Task: estimate the TASK result for Cs2 F4 Sr1 [I4/mmm] (-0.5% biaxial strain in the (001) plane).
Answer: computed minimum direct band gap 9.294 eV

Q: What does MACE-MPA-0 (machine-learned potential) give for B2 Ni1 Re1 [Amm2] (remark: doubtful: it relaxed to a cell whose proportions differ from the given one's by over 8%)?
A: The bulk modulus is 260 GPa.

Task: estimate the SCAN result for In4PTe3 [Pm-3m].
Answer: formation energy per atom -0.17 eV atom⁻¹

Q: What does PET-OMAD-S+D3(BJ) (machine-learned potential) give for Bi3 Sb1 Te6 [Cm]?
A: The mean atomic volume is 31.5 Å3/atom.

Task: estimate the DFT-PBEsol result for Bi1 Mn2 S1 [R-3m].
Answer: formation energy per atom -0.05 eV atom⁻¹

Task: estimate the DFT (LDA) result for beta-Cu2HgI4 [I-42m].
Answer: frequency of the lowest Γ-point optical mode (negative values denote imaginary frequencies) 40.98 cm-1

Experimentally, HgS (F-43m) has a highest zone-centre phonon of 177 cm⁻¹ (film, optical spectra).
Task: estimate the PET-MAD-S 1.6+D3(BJ) (machine-learned potential) result for metacinnabar (mercury(II) sulfide) (-1% uniaxial strain along [001]) (remark: without LO-TO splitting).
Answer: maximum zone-center phonon frequency (no LO-TO splitting) 160 cm-1

Q: What does DFT-PBEsol give for KNbO3 (potassium metaniobate) [Amm2] (-1.6% biaxial strain in the (010) plane)?
A: The computed minimum direct band gap is 2.856 eV.

Q: What does DFT-PBEsol give for As1 Br2 I1 Sr3 [P4/mmm]?
A: The mean atomic volume is 35.3 Å3/atom.

Task: estimate the Stillinger-Weber (force field) result for Cd3HgSe4 [Cm].
Answer: mean atomic volume 27.8 Å3/atom

Task: estimate the r2SCAN+rVV10 result for Ni6 Ti1 Zn1 [Cmmm].
Answer: computed E_g 0.00 eV

Q: What does PET-MAD-S 1.6+D3(BJ) (machine-learned potential) give for Mg2 Se1 Te1 [P4/mmm]?
A: The Debye temperature from elastic constants is 337.2 K.

Task: estimate the rVV10 result for S1 Se1 V1 [P63mc].
Answer: mean atomic volume 19.4 Å3/atom

Q: What does DFT-PBEsol give for Rh2 Ta1 [P-1]?
A: The near-Fermi-level density of states (DOS, window half-width ≈ 0.4 eV) is 0.623 states/eV per atom.

Task: estimate the MACE-MPA-0 (machine-learned potential) result for C4 Si2 Ti1 W1 [P3m1] (remark: doubtful: the cell is unstable against strain in DFT).
Answer: elastic constant C44 47.73 GPa, Poisson's ratio (Hill) 0.319, longitudinal acoustic velocity (polycrystalline average) 6.707 km/s, polycrystalline transverse sound velocity 3.455 km/s and Debye temperature from elastic constants 507.2 K

Q: What does DFT-PBEsol give for Ge1 Lu2 Mo1 O8 [I-4]?
A: The computed E_g is 2.43 eV.

Q: What does hybrid DFT (HSE06) give for Fe1 Rb1 Se2 [C2/c]?
A: The mean atomic volume is 31.7 Å3/atom.

Q: What does DFT (r2SCAN) give for F6 Ir1 Zn1 [R-3] (remark: without LO-TO splitting)?
A: The maximum zone-center phonon frequency (no LO-TO splitting) is 638 cm-1.

Q: What does PET-OMat-S (machine-learned potential) give for Mg3 S2 Sn1 Te2 [P3m1] (at 6 GPa)?
A: The mean atomic volume is 26.7 Å3/atom.

Task: estimate the hybrid DFT (HSE06) result for Ba3 Ni1 O4 [R-3c] (+2.4% uniaxial strain along [11-20]).
Answer: maximum spin magnetic moment on a single atom 1.520 μB, strain energy 2.927 meV/atom and tension-positive uniaxial stress 2.018 GPa

Task: estimate the PBEsol+DMFT result for CuO (copper monoxide) [Pca21] (on the lattice of SnO).
Answer: computed E_g 1.12 eV

When InGaZnO4 (R-3m) at ambient pressure is measured, the band gap is 3.5 eV (single crystal).
Task: estimate the DFT (LDA) result for InGaZnO4 (indium gallium zinc oxide) [R3m] (at 2.5 GPa).
Answer: computed minimum direct band gap 1.348 eV

Task: estimate the DFT (r2SCAN) result for chalcopyrite CdGeAs2 [I-42d] (+1.2% shear strain between [001] and [110]).
Answer: frequency of the lowest Γ-point optical mode (negative values denote imaginary frequencies) 46.72 cm-1

When MgMoO4 (C2/m) is measured, the optical gap is 4.97 eV (the energy at which the edge's Urbach tails converge, from 100 to 500 K, by optical absorption, on a single crystal).
Q: What does hybrid DFT (HSE06) give for wolframite-type magnesium molybdate (at 6 GPa)?
A: The computed E_g is 4.11 eV.